Relaxed structures from a DFT study of AlSb (F-43m) with Sn on 1.56% of the Al sites (2.7×10²⁰ cm⁻³); periodic array of neutral dopants, at the undoped r2SCAN+rVV10 lattice

They can include metastable forms, forms that only their symmetry keeps from distorting, and reference structures, such as a clean host or a free molecule. Many lattices were held, and may come from another functional.

A doped cell (63 Al, 64 Sb and 1 Sn atoms), relaxed in r2SCAN on the undoped crystal's lattice:
128
Lattice="0 12.3163 12.3163 12.3163 0 12.3163 12.3163 12.3163 0" pbc="T T T"
Sn 0 0 0
Al 6.158 6.158 -0.002
Sb 4.629 4.629 1.543
Sb 7.687 7.687 1.543
Sb 1.648 1.648 1.648
Sb 10.668 10.668 1.648
Sb 4.629 1.543 4.629
Sb 1.543 4.629 4.629
Sb 7.698 4.618 4.618
Sb 4.618 7.698 4.618
Sb 10.774 7.687 4.629
Sb 7.687 10.774 4.629
Sb 13.857 10.776 4.624
Sb 10.776 13.857 4.624
Al 6.158 -0.002 6.158
Al -0.002 6.158 6.158
Al 6.158 6.158 6.158
Al 12.318 6.158 6.158
Al 9.238 9.238 6.16
Al 15.398 9.235 6.162
Al 6.158 12.318 6.158
Al 12.316 12.316 6.163
Al 9.235 15.398 6.162
Al 15.395 15.395 6.16
Sb 7.687 1.543 7.687
Sb 4.618 4.618 7.698
Sb 10.774 4.629 7.687
Sb 1.543 7.687 7.687
Sb 7.698 7.698 7.698
Sb 13.856 7.697 7.697
Sb 4.629 10.774 7.687
Sb 10.776 10.776 7.699
Sb 16.935 10.776 7.697
Sb 7.697 13.856 7.697
Sb 13.856 13.856 7.699
Sb 10.776 16.935 7.697
Al 9.238 6.16 9.238
Al 15.398 6.162 9.235
Al 6.16 9.238 9.238
Al 12.318 9.237 9.237
Al 18.471 9.235 9.235
Al 9.237 12.318 9.237
Al 15.396 12.315 9.237
Al 6.162 15.398 9.235
Al 12.315 15.396 9.237
Al 18.473 15.395 9.238
Al 9.235 18.471 9.235
Al 15.395 18.473 9.238
Sb 10.668 1.648 10.668
Sb 1.648 10.668 10.668
Sb 7.687 4.629 10.774
Sb 13.857 4.624 10.776
Sb 4.629 7.687 10.774
Sb 10.776 7.699 10.776
Sb 16.935 7.697 10.776
Sb 7.699 10.776 10.776
Sb 13.856 10.777 10.777
Sb 20.008 10.776 10.776
Sb 4.624 13.857 10.776
Sb 10.777 13.856 10.777
Sb 16.934 13.856 10.776
Sb 7.697 16.935 10.776
Sb 13.856 16.934 10.776
Sb 10.776 20.008 10.776
Al 6.158 6.158 12.318
Al 12.316 6.163 12.316
Al 9.237 9.237 12.318
Al 15.396 9.237 12.315
Al 6.163 12.316 12.316
Al 12.316 12.316 12.316
Al 18.47 12.316 12.316
Al 9.237 15.396 12.315
Al 15.396 15.396 12.318
Al 21.524 15.424 12.33
Al 12.316 18.47 12.316
Al 15.424 21.524 12.33
Sb 10.776 4.624 13.857
Sb 7.697 7.697 13.856
Sb 13.856 7.699 13.856
Sb 4.624 10.776 13.857
Sb 10.777 10.777 13.856
Sb 16.934 10.776 13.856
Sb 7.699 13.856 13.856
Sb 13.856 13.856 13.856
Sb 20.008 13.857 13.857
Sb 10.776 16.934 13.856
Sb 16.935 16.935 13.856
Sb 13.857 20.008 13.857
Al 9.235 6.162 15.398
Al 15.395 6.16 15.395
Al 6.162 9.235 15.398
Al 12.315 9.237 15.396
Al 18.473 9.238 15.395
Al 9.237 12.315 15.396
Al 15.396 12.318 15.396
Al 21.524 12.33 15.424
Al 6.16 15.395 15.395
Al 12.318 15.396 15.396
Al 18.471 15.398 15.398
Al 24.619 15.424 15.424
Al 9.238 18.473 15.395
Al 15.398 18.471 15.398
Al 12.33 21.524 15.424
Al 15.424 24.619 15.424
Sb 10.776 7.697 16.935
Sb 7.697 10.776 16.935
Sb 13.856 10.776 16.934
Sb 10.776 13.856 16.934
Sb 16.935 13.856 16.935
Sb 13.856 16.935 16.935
Sb 20.014 16.935 16.935
Sb 16.935 20.014 16.935
Al 9.235 9.235 18.471
Al 15.395 9.238 18.473
Al 12.316 12.316 18.47
Al 9.238 15.395 18.473
Al 15.398 15.398 18.471
Al 18.474 18.474 18.474
Sb 10.776 10.776 20.008
Sb 13.857 13.857 20.008
Sb 16.935 16.935 20.014
Sb 20.014 20.014 20.014
Al 15.424 12.33 21.524
Al 12.33 15.424 21.524
Al 24.619 21.524 21.524
Al 21.524 24.619 21.524
Al 15.424 15.424 24.619
Al 21.524 21.524 24.619
